{"compound": "hexagonal AlGaN₂Ti₄", "space_group": "P-6m2", "method": "r2SCAN+D3(BJ)-ATM+SOC", "D(E) averaged from about 0.2 eV below to about 0.2 eV above EF [states/eV per atom]": 0.426}
{"compound": "cubic AgCaH₆Rh", "space_group": "F-43m", "method": "HSE06", "calculated widest band gap in the vicinity of the Fermi level [eV]": 3.393, "calculated electronic gap between occupied and empty levels [eV]": 3.393}
{"compound": "(010) orthorhombic AgBr₄H₂Rb surface", "space_group": "I222", "system": "t_film = 12.1 Å", "method": "PBEsol", "remark": "doubtful: the cells may differ in a second way, such as a distortion that only some of them made, so their differences needn't come from the stated change", "surface energy γ [J/m^2]": 0.06}
{"compound": "Cu2Pt3Ag4", "space_group": "Imm2", "method": "PBEsol", "mean atomic volume [A^3/atom]": 14.9}
{"compound": "monoclinic Al₂O₃", "space_group": "C2/c", "method": "PET-MAD-S 1.6+D3(BJ) (machine-learned potential)", "mean atomic volume [A^3/atom]": 11.4, "experiment": "Al2O3 (R-3c): volume 8.48 Å³/atom (diffraction)"}
{"compound": "tetragonal Co₂FeNi₂Pt₅", "space_group": "P4/mmm", "method": "PBEsol", "D(E) averaged from about 0.2 eV below to about 0.2 eV above EF [states/eV per atom]": 1.165, "spin polarization ratio near the Fermi energy [%]": -52.59, "Voigt–Reuss–Hill shear modulus [GPa]": 115.3, "VRH Young's modulus [GPa]": 299.6, "second-order elastic constant C11 [GPa]": 452.4, "second-order elastic constant C12 [GPa]": 121.8}
{"compound": "tetragonal CCaCo", "space_group": "P4/nmm", "method": "r2SCAN", "mean atomic volume [A^3/atom]": 15.4}
{"compound": "(010) monoclinic In₂Sc₃Se₆ surface", "space_group": "C2/m", "system": "t_film = 17.3 Å", "method": "LDA", "D(E) averaged from about 0.2 eV below to about 0.2 eV above EF [states/eV per atom]": 0.330}
{"compound": "trigonal Hf₄S₆Se₄Zr", "space_group": "P3m1", "system": "neutral antisite Se on the S sublattice (Se_S) (site 1 of 6), 45-atom cell, chemical potentials of the pure elements", "method": "HSE06+D3(BJ)", "remark": "doubtful: it includes the strain energy of another functional's geometry", "defect formation enthalpy ΔHf [eV]": 0.47}
{"compound": "rhombohedral CeKS₂", "space_group": "R-3m", "system": "La dopant on a Ce site (La_Ce), 1 out of 7", "method": "PBEsol", "unit cell dimension a [Å]": 4.163, "lattice constant c [Å]": 21.72, "mean distance between the dopant and its 6 nearest neighbours [Å]": 2.873, "relative change in mean atomic volume [%]": 0.893}
{"compound": "beta-N₄Si₃", "system": "Li dopant on a Si site (Li_Si), 1 out of 18", "method": "r2SCAN", "unit cell dimension a [Å]": 7.625, "lattice constant c [Å]": 2.920, "mean distance between the dopant and its 4 nearest neighbours [Å]": 1.889, "relative change in mean atomic volume [%]": 1.601}
{"compound": "Ta4V3", "space_group": "P6/mmm", "method": "TM", "D(E) averaged from about 0.4 eV below to about 0.4 eV above EF [states/eV per atom]": 1.030}
{"compound": "monoclinic Cl₃Ti", "space_group": "C2/c", "system": "nanosheet, 2 monolayers", "method": "r2SCAN", "ionization potential [eV]": 5.69}
{"compound": "triclinic Ge₅SeSnTe₅", "space_group": "P1", "system": "Sb dopant on a Sn site (Sb_Sn), 1 out of 4", "method": "PBEsol", "calculated widest band gap in the vicinity of the Fermi level [eV]": 0.372, "calculated electronic gap between occupied and empty levels [eV]": 0.000}
{"compound": "SrCuGaSi2", "space_group": "I-4m2", "system": "neutral Ga vacancy, 25-atom cell", "method": "r2SCAN", "average outward breathing displacement of the defect's nearest neighbours [Å]": 0.001, "maximum atomic displacement in the host lattice [Å]": 0.159}
{"compound": "(010) monoclinic LiSe₂TlZn surface", "space_group": "C2/m", "system": "t_film = 8.3 Å", "method": "HSE06", "calculated band gap [eV]": 2.74}
{"compound": "monoclinic Al₂In₂PSb₃", "space_group": "Pm", "system": "Sn dopant on a Sb site (Sn_Sb) (site 1 of 3), 1 out of 12", "method": "r2SCAN", "unit cell dimension a [Å]": 7.519, "lattice parameter b [Å]": 4.340, "lattice constant c [Å]": 7.669, "mean distance between the dopant and its 4 nearest neighbours [Å]": 2.706, "relative change in mean atomic volume [%]": -0.309}
{"compound": "stannite CdCu₂SiTe₄", "space_group": "I-42m", "method": "revPBE0", "calculated widest band gap in the vicinity of the Fermi level [eV]": 1.964, "calculated electronic gap between occupied and empty levels [eV]": 1.964}
{"compound": "tetragonal As₂Cu₂GeSiZr₂", "space_group": "P-4m2", "method": "r2SCAN", "excess enthalpy over a mechanical mixture of P4/nmm ZrCuGeAs and P4/nmm ZrCuSiAs [meV atom⁻¹]": 2.494}
{"compound": "rhombohedral IrO₃", "space_group": "R-3c", "system": "neutral vacancy on the Ir sublattice (V_Ir), O-rich environment, 32 atoms per supercell", "method": "r2SCAN", "remark": "doubtful", "defect formation enthalpy ΔHf [eV]": 4.75}
{"compound": "tetragonal Au₂CaMg₂", "space_group": "P4/mmm", "system": "neutral antisite Au on the Ca sublattice (Au_Ca), 30-atom cell, chemical potentials of the pure elements", "method": "PBEsol", "remark": "doubtful: the cell's symmetry or starting geometry may have kept it from a lower structure", "defect formation enthalpy ΔHf [eV]": 2.55}
{"compound": "monoclinic AlAs₃B₃P", "space_group": "Pm", "system": "neutral vacancy on the As sublattice (V_As) (site 2 of 3), cell size N_atoms = 32", "method": "vdW-DF3-opt1", "D(E) averaged from about 0.4 eV below to about 0.4 eV above EF [states/eV per atom]": 0.120}
{"compound": "Hf3PtCu2Zn3", "space_group": "P31m", "system": "neutral C interstitial, 27-atom cell", "method": "optB88-vdW", "D(E) averaged from about 0.4 eV below to about 0.4 eV above EF [states/eV per atom]": 0.621}
{"compound": "(100) orthorhombic BaCoSi₂ surface", "space_group": "Pmmn", "system": "t_film = 5.8 Å", "method": "PBEsol", "calculated band gap [eV]": 0.00}
{"compound": "(110) orthorhombic As₂GaK₂Li surface", "space_group": "Cmce", "system": "t_film = 4.8 Å", "method": "PBEsol", "surface energy γ [J/m^2]": 0.45}
{"compound": "cubic Cu₇P", "space_group": "Fm-3m", "system": "neutral vacancy on the Cu sublattice (V_Cu) (next to 10 Cu and 2 P), cell size N_atoms = 32", "method": "rMS-RPBEl", "D(E) averaged from about 0.4 eV below to about 0.4 eV above EF [states/eV per atom]": 0.293}
{"compound": "Ca5Zn2Al", "space_group": "Fmmm", "system": "Hg substituting for Zn, 1 in 8", "method": "LDA", "remark": "doubtful: it includes the strain energy of another functional's geometry", "substitution energy [eV]": -0.88}
{"compound": "monoclinic Ga₆S₂SeTe₃", "space_group": "Cm", "method": "LDA", "effective mass of electrons [m_e]": 0.33}
{"compound": "SrRh2SiGe", "space_group": "Cmme", "system": "As substituting for Si, 1 in 6", "method": "PBEsol+DMFT", "maximum long-time d-shell magnetic moment in the paramagnetic phase [μB]": 0.072, "largest unscreened (instantaneous) d-shell local moment [μB]": 1.145}
{"compound": "tetragonal CaF₈Sr₃", "space_group": "I4/mmm", "system": "neutral F self-interstitial (Fᵢ), 48-atom cell, chemical potentials of the pure elements", "method": "r2SCAN", "defect formation enthalpy ΔHf [eV]": 0.54}
{"compound": "Mg2Zn3Al2", "space_group": "C2/m", "system": "(010) surface, 10.2 Å film", "method": "r2SCAN", "vacuum work function [eV]": 4.20}
{"compound": "cubic BaCaMgZn", "space_group": "F-43m", "system": "neutral antisite Mg on the Ca sublattice (Mg_Ca), 32-atom cell, chemical potentials of the pure elements", "method": "optB88-vdW", "remark": "doubtful: it includes the strain energy of another functional's geometry", "defect formation enthalpy ΔHf [eV]": 0.54}